Computed values

compound, space group, system, observed, theory, remark, E_vac − E_CBM [eV]
ordered Hf₀.₅Zr₀.₅O₂(0 1 0), "Pc, No. 7", film thickness 5.0 Å, -, LDA, -, 4.04
Na₄ZrCO₆(1 0 0), "C2, No. 5", film thickness 9.3 Å, -, PBE, -, 1.50
Ga₂SbBi(1 1 0), "I4̄2d, No. 122", film thickness 6.7 Å, -, HSE06, -, 4.23
cubic RuTe₂(0 0 1), -, film thickness 12.8 Å, -, PBEsol, -, 4.66
Al2PAs, Pmn21, "(100) surface, 9.9 Å film", -, rSCAN, -, 4.68
GaIn3As4, R3m, "(11-20) surface, 10.8 Å film", -, PBE, -, 4.24
alpha-cristobalite SiO₂(0 0 1), "P4₁2₁2, No. 92", film thickness 12.4 Å, SiO2 (amorphous): electron affinity = 0.9 eV (298 K), HSE06, -, 3.94
Bi2Sb2Se3Te3, -, "neutral Te vacancy (next to 3 Sb) in a sheet, 20-atom cell", -, PBE, doubtful, 4.66
1T-SnSe₂, "P3̄m1, No. 164", "two-dimensional crystal, 1L nanosheet", SnSe2 (P-3m1): electron affinity = 5.18 eV (n-type), HSE06@PBE, -, 5.02
TiS₂, -, two-dimensional crystal, -, PBE, -, 5.66
Sb2Se2Te, -, "sheet, under -1.5% of biaxial strain in its plane", -, PBE, doubtful, 4.59
Ge2SSe, Pmc21, "sheet, 2 layers", -, HSE06@PBE, doubtful, 3.37
ZnO(1 1 0), "F4̄3m, No. 216", film thickness 9.7 Å, "ZnO (wurtzite, P63mc): electron affinity = 4.35 eV", PBEsol, -, 4.91
Al3Ga5Te2Se2S4, -, sheet, -, PBE0+D3(BJ)-ATM, doubtful, 3.21
monoclinic InSe, -, "two-dimensional crystal, 3 monolayers", "InSe (layered, R3m): electron affinity = 4.45 eV (few layers)", rev-vdW-DF2, -, 4.33
Ga₃Al₂As₂Sb₃(112̄0), "R3m, No. 160", film thickness 4.3 Å, -, PBE, -, 3.78
ScIn₂N₃(1 0 0), "Cmc2₁, No. 36", film thickness 10.7 Å, -, r2SCAN, -, 4.09
ordered Mg₀.₅Zn₀.₅O(101̄0), "R3̄m, No. 166", film thickness 4.3 Å, -, PBE0@PBE, -, 2.62
B₂NP(112̄0), "P3m1, No. 156", film thickness 4.3 Å, -, PBE, -, 5.22
orthorhombic SnSe, "Pnma, No. 62", "two-dimensional crystal, 3 monolayers", "SnSe (orthorhombic (GeS-type, Pnma)): electron affinity = 4.03 eV ((100) face, photoemission plus optical absorption)", PBE, -, 3.62
hexagonal diamond Si, P63/mmc, "(0001) surface, 9.5 Å film, hydrogen-capped", -, PBE, -, 3.74
ZrSeS₂, -, "vanadium incorporated on the Zr sublattice (next to 4 S and 4 Se) in a sheet, 1-in-8 replacement", -, WC, doubtful, 4.84
GaAl₂N₃(112̄0), "P3̄m1, No. 164", film thickness 8.7 Å, -, PBEsol+D3, -, 4.12
ZrNF(1 1 0), "F4̄3m, No. 216", film thickness 5.5 Å, -, PBEsol, -, 2.39
ordered GaP₀.₆As₀.₄(112̄0), "R3m, No. 160", film thickness 5.9 Å, -, r2SCAN+D4, -, 4.82
Li3AlGa2S3Se3, Cm, "(010) surface, 16.5 Å film", -, r2SCAN, -, 4.21
epsilon-GaTe, P-6m2, "sheet, 2 layers", -, HSE06@PBE, doubtful, 3.71
Cd2Zn3Se2Te3, R3m, "(11-20) surface, 6.6 Å film", -, PBE, -, 3.88
YSc₂InN₄(1 0 0), "I4̄m2, No. 119", film thickness 4.6 Å, -, LDA, -, 2.64
Sb₂SeTe₂(0 1 0), "Pm, No. 6", film thickness 10.5 Å, -, PBE, -, 4.55
4H-SnS₂, -, "two-dimensional crystal, 4 monolayers", SnS2 (P-3m1): electron affinity = 4.24 eV, LDA, doubtful, 5.69
HfO₂(1 0 0), "P4₂/nmc, No. 137", film thickness 7.1 Å, HfO2 (phase not stated): electron affinity = 2.5 eV, HSE06@PBE, -, 1.46